Simulation summary

Calculations on Nb incorporated on the Hf sublattice (Nb(Hf)) in AlHf2Ge4 (space group P-4m2, #115) (on 1 of 8 sublattice sites) with DFT-LDA yield a DOS near EF (about ±0.4 eV) of 0.271 states/eV per atom. With r2SCAN meta-GGA, we obtain for GaPdRhBa2 (space group P4/nmm, #129) a DOS near EF (about ±0.4 eV) of 0.420 states/eV per atom. Calculations on C54 titanium disilicide (space group Fddd, #70) with r2SCAN+rVV10 yield a DOS near EF (about ±0.4 eV) of 0.346 states/eV per atom. Calculations on Hf incorporated on the Sc sublattice (Hf(Sc)) in scandium arsenide (space group P6_3/mmc, #194) (on 1 of 16 sublattice sites) with GAM yield a DOS near EF (about ±0.4 eV) of 0.261 states/eV per atom. With SOGGA, we obtain for P substituting for N in Ti2ZnN (space group P63/mmc) (1 in 8) a DOS near EF (about ±0.4 eV) of 0.580 states/eV per atom. Calculations on neutral C in an interstitial position (C(i)) in Pd12W (space group Im-3, #204) (26-site supercell) with HSEsol yield a DOS near EF (about ±0.4 eV) of 0.529 states/eV per atom. Calculations on Br incorporated on the Se sublattice (Br(Se)) (next to 3 Ca and 3 La) in LaCa2Se3 (space group P-3m1, #164) (on 1 of 12 sublattice sites) with mBEEF yield a DOS near EF (about ±0.4 eV) of 0.335 states/eV per atom. Calculations on FeMo3V4 (space group P4/mmm, #123) with DFT (PBEsol) yield a DOS near EF (about ±0.4 eV) of 0.798 states/eV per atom, a spin polarization P close to the Fermi level of 13.62 % and a largest atomic spin magnetic moment of 1.086 μ_B. Experimentally, CoCu2Ba2O2S2 (I4/mmm) has an ordered moment of 4.5 μB (for Co, 5 K, powder neutron diffraction). With DFT (PBEsol), we obtain for CoCu2Ba2O2S2 (space group I4/mmm, #139) a DOS near EF (about ±0.4 eV) of 0.423 states/eV per atom and a largest atomic spin magnetic moment of 1.809 μ_B. With r2SCAN+SOC, we obtain for P incorporated on the N sublattice (P(N)) in Sn2La6NO (space group Fm-3m, #225) (on 1 of 4 sublattice sites) a DOS near EF (about ±0.4 eV) of 0.772 states/eV per atom. Calculations on Pt14MoV (space group P4/mmm, #123) with r2SCAN+rVV10 yield a DOS near EF (about ±0.4 eV) of 0.969 states/eV per atom, a spin polarization P close to the Fermi level of 13.17 % and a largest atomic spin magnetic moment of 1.446 μ_B. Calculations on Zn2NiCo11Ru2 (space group I4/mmm, #139) with DFT (PBEsol) yield a DOS near EF (about ±0.4 eV) of 1.549 states/eV per atom, a spin polarization P close to the Fermi level of -26.17 %, a largest atomic spin magnetic moment of 1.428 μ_B and an energy of mixing ΔE_mix (reference states: RuNi6Zn and RuCo6Zn, both in space group P4/mmm) of 7.568 meV per atom. Calculations on Nb2ZrHf3N6 (space group P-6m2, #187) with r2SCAN+SOC yield a DOS near EF (about ±0.4 eV) of 0.325 states/eV per atom. With r2SCAN+D3(BJ)-ATM, we obtain for CuAgPS4 (space group I-4, #82) a DOS near EF (about ±0.4 eV) of 0.549 states/eV per atom. With HSE06 hybrid DFT, we obtain for a neutral Pt-site vacancy (V(Pt)) in ZnCu6Pt (space group P4/mmm, #123) (32-site supercell) a DOS near EF (about ±0.4 eV) of 0.242 states/eV per atom. With r2SCAN meta-GGA, we obtain for a neutral Al interstitial in La2Rh4AlGe3 (space group P-4m2) (30-atom cell) a DOS near EF (about ±0.4 eV) of 0.494 states/eV per atom. With AM05, we obtain for Y6AsPSb4 (space group Cmmm, #65) a DOS near EF (about ±0.4 eV) of 0.138 states/eV per atom. Experiment gives MnPd (CuAuI type, P4/mmm) an ordered moment of 4.4 μB (for Mn, 298 K, neutron diffraction). With DFT (PBEsol), we obtain for L10 MnPd (space group P4/mmm) a DOS near EF (about ±0.4 eV) of 0.540 states/eV per atom and a largest atomic spin magnetic moment of 3.701 μ_B. Calculations on Zr4P3S (space group R-3m, #166) with HSE06 hybrid DFT yield a DOS near EF (about ±0.4 eV) of 0.364 states/eV per atom. Calculations on Ti7Al (space group Fm-3m) with TM yield a DOS near EF (about ±0.4 eV) of 1.461 states/eV per atom. Calculations on Pd9Hf2La (space group P4/mmm, #123) with HSE06 hybrid DFT yield a DOS near EF (about ±0.4 eV) of 0.107 states/eV per atom. Calculations on ZnNb3 (space group Pm-3n, #223) with r2SCAN+SOC yield a DOS near EF (about ±0.4 eV) of 1.191 states/eV per atom. Calculations on Zn incorporated on the In sublattice (Zn(In)) (site 1 of 3) in In6Rh (space group P4/mmm, #123) (dopant: Zn, 4.17%) with r2SCAN meta-GGA yield a DOS near EF (about ±0.4 eV) of 0.409 states/eV per atom. Calculations on Al incorporated on the Sn sublattice (Al(Sn)) in Sn2In2Sr3 (space group Immm, #71) (on 1 of 10 sublattice sites) with r2SCAN meta-GGA yield a DOS near EF (about ±0.4 eV) of 0.317 states/eV per atom.